Formula  Space group  System  Functional  Remark  Result  observed
zinc-blende MgTe  -  -3.6% [001] uniaxial strain, lateral dimensions fixed  hybrid DFT (HSE06)  -  theoretical minimum vertical band gap 3.355 eV  unstrained MgTe (F-43m): band gap = 3.5 eV (quoted in the Experimental column of Table 1)
cubic Fe2AlGe (iron aluminum germanide)  Fm-3m, No. 225  -  mBEEF  -  formation energy from the elements -0.22 eV atom⁻¹  -
cubic Cu3Ge (copper germanide)  Pm-3m, No. 221  -  DFT (r2SCAN)  -  C44 59.91 GPa; isotropic Poisson ratio (VRH) 0.343; longitudinal acoustic velocity (polycrystalline average) 4.872 km/s; S-wave velocity of the polycrystalline material 2.384 km/s; θD from elastic constants 344.3 K  -
tetragonal LaIrGaN (lanthanum iridium gallium nitride)  P4/nmm, No. 129  -  hybrid DFT (HSE06)  without LO-TO splitting  maximum zone-center phonon frequency (no LO-TO splitting) 639 cm-1  -
CaTi2Ir2  I4/mmm  -  DFT (LDA)  -  DOS near EF (about ±0.2 eV) 0.842 states/eV per atom  -
marcasite-type NiSe2  Pnnm, No. 58  -  PET-OMat-S (machine-learned potential)  without LO-TO splitting  maximum zone-center phonon frequency (no LO-TO splitting) 205 cm-1  -
rhombohedral In3BAsSb3  R3m, No. 160  -  DFT (PBEsol)  -  lowest optical-branch frequency at the BZ center (negative for an imaginary mode) 29.08 cm-1  -
cubic CuBC4N4  P-43m, No. 215  uniaxial strain ε = -1.5% along [001]  DFT (PBEsol)  -  lowest optical-branch frequency at the BZ center (negative for an imaginary mode) 87.93 cm-1; one-third of the trace of the high-frequency dielectric tensor 3.268; static refractive index n(0) averaged over directions 1.808; birefringence (ne − no) -0.017  -
monoclinic Au2HgSiS3Se  Cm, No. 8  -  DFT (r2SCAN)  -  formation energy from the elements -0.27 eV atom⁻¹  -
orthorhombic Ag2ScF5 (silver scandium fluoride)  Immm, No. 71  -  DFT (LDA)  -  CBM effective mass 0.61 m_0  -
rhombohedral Cd3MgSTe3  R3m, No. 160  -  DFT (r2SCAN)  -  CBM effective mass 0.15 m_0  -
orthorhombic LaPtSb (lanthanum platinum antimonide)  Cmcm, No. 63  -  MACE-MPA-0 (machine-learned potential)  -  V/N 26.1 Å³ per atom  -
monoclinic Na2AcYS4 (sodium actinium yttrium sulfide)  P2/m, No. 10  -  DFT (r2SCAN)  -  one-third of the trace of the high-frequency dielectric tensor 4.610; static refractive index n(0) averaged over directions 2.147  -
Al5Y  P4/mmm  -  DFT (r2SCAN)  -  ρ 3.280 g/cc; mean distance to the closest neighbouring atom 2.784 Å; unit-cell edge length a 3.498 Å; lattice parameter c 9.262 Å; d_avg (Al site to first-shell neighbours) 2.963 Å  -
YSc2AlN4  R-3m  -1.6% biaxial strain in the (10-10) plane  PET-OMat-S (machine-learned potential)  -  V/N 11.3 Å³ per atom  -
tetragonal BaCa5Ga2O2 (barium calcium gallium oxide)  I4/mmm, No. 139  -  hybrid DFT (HSE06)  -  V/N 23.6 Å³ per atom  -
Ti3Ir2Pd  P4/mmm  -  r2SCAN-L  -  DOS near EF (about ±0.2 eV) 1.131 states/eV per atom  -
monoclinic Li2YSbSe4  P2/m, No. 10  -  DFT (r2SCAN)  -  ρ 4.823 g/cc; mean distance to the closest neighbouring atom 2.842 Å; unit-cell edge length a 6.915 Å; lattice parameter b 4.052 Å; lattice parameter c 7.064 Å; conventional unit cell angle β 110.0 °  -
hexagonal CuAg4In3 intermetallic  P-6m2, No. 187  -  DFT (PBEsol)  doubtful  DOS near EF (about ±0.2 eV) 0.372 states/eV per atom  -
monoclinic Ca2CN2BrI  Cm, No. 8  -  DFT (r2SCAN)  doubtful  harmonic average of the effective mass of holes over crystal directions 0.955 m_0  -
tetragonal GaAl2As2Sb  I-4m2, No. 119  -  DFT (PBEsol)  doubtful  static dielectric constant κ 14.3  -
monoclinic Pd4AuIn intermetallic  C2/m, No. 12  at p = 12 GPa  TM  -  V/N 14.9 Å³ per atom  -
monoclinic ZnMoO4 (zinc molybdenum oxide)  P2/c, No. 13  -  DFT (PBEsol)  without LO-TO splitting  maximum zone-center phonon frequency (no LO-TO splitting) 859 cm-1  highest zone-centre phonon = 878 cm⁻¹ (powder, FT-Raman)
trigonal MnS2 (manganese sulfide)  P-3m1, No. 164  -  LDA (VWN)  -  theoretical VBM–CBM gap 0.00 eV  MnS2 (Pa-3): band gap = 2.0 eV (approximate value quoted from Zhou et al.)
orthorhombic Ti3InO (titanium indium oxide)  Cmmm, No. 65  -  MACE-MPA-0 (machine-learned potential)  -  G_Hill 46.66 GPa; VRH-averaged elastic modulus E 123.1 GPa; isotropic Poisson ratio (VRH) 0.319; longitudinal acoustic velocity (polycrystalline average) 5.426 km/s; S-wave velocity of the polycrystalline material 2.796 km/s; θD from elastic constants 375.7 K  -
rhombohedral CaHfO3 (calcium hafnium oxide)  R3c, No. 161  -  DFT (r2SCAN)  doubtful: two programs disagree under PBEsol; without LO-TO splitting  maximum zone-center phonon frequency (no LO-TO splitting) 796 cm-1  -
Ba3STe2  I4/mmm  -  WC  doubtful  CBM effective mass 0.39 m_0  -
monoclinic Ba2InSi3 (barium indium silicide)  Cm, No. 8  with the lattice vectors of Ba2InGa3  HSEsol  -  theoretical VBM–CBM gap 0.00 eV  -
monoclinic CaSe3 (calcium selenide)  Pc, No. 7  -  MS-PBEl  -  CBM effective mass 0.25 m_0  -
HfNbF6  Fm-3m  -  LDA+U  doubtful: a missing or small moment may come from starting with too little spin, or none  DOS near EF (about ±0.2 eV) 1.263 states/eV per atom  -
ZnV2O6  C2  -  PBEsol+DMFT  doubtful: a label or description may not fit the structure that was computed  theoretical VBM–CBM gap 2.89 eV  ZnV2O6 (C2/m): band gap = 2.09 eV (powder, diffuse reflectance)
tetragonal Na2GeMoN4  I-4, No. 82  +1.6% [001] uniaxial strain, lateral dimensions fixed  DFT (PBEsol)  -  theoretical minimum vertical band gap 1.928 eV  -